Calculated properties

crystal, space group, system, method, remark, result, experiment
D022 VAl3, -, "ε_biax = +3% in the (001) plane, all other strains zero", GGA-PBE, -, mean magnitude of the group velocity on the Fermi surface 2.069 10⁵ m/s, -
cubic ReO3, -, (001)-plane biaxial strain: -2.4%, GGA-PBEsol, -, mean magnitude of the group velocity on the Fermi surface 9.177 10⁵ m/s; ħω_p (directional average) 6.053 eV; intraband plasma energy for polarisation parallel to the basal plane 6.146 eV; Drude plasma energy ħω_p along the c axis 5.862 eV; (ρλ)_avg over directions 12.56 10⁻¹⁶ Ω m²; basal-plane ρλ 12.41 10⁻¹⁶ Ω m², "ReO3 (Pm-3m): plasma energy 5.5 eV (by Drude analysis of optical data, on a bulk sample); unstrained ReO3 (Pm-3m): plasma energy 5.5 eV"
Hf2CuAl, Fm-3m, -, optB88-vdW, -, mean magnitude of the group velocity on the Fermi surface 2.905 10⁵ m/s, -
VN, P-6m2, on the lattice of TaN, RPBE+SOC, -, mean magnitude of the group velocity on the Fermi surface 1.932 10⁵ m/s, -
hcp Re, P6_3/mmc, -, revPBE, doubtful, mean magnitude of the group velocity on the Fermi surface 5.157 10⁵ m/s, -
AuAg2Sn, P3m1, -, RPBE, doubtful, mean magnitude of the group velocity on the Fermi surface 11.34 10⁵ m/s, -
AgAl3, Cmmm, fixed CuAl3 cell, GGA-PBEsol, doubtful, mean magnitude of the group velocity on the Fermi surface 10.04 10⁵ m/s, -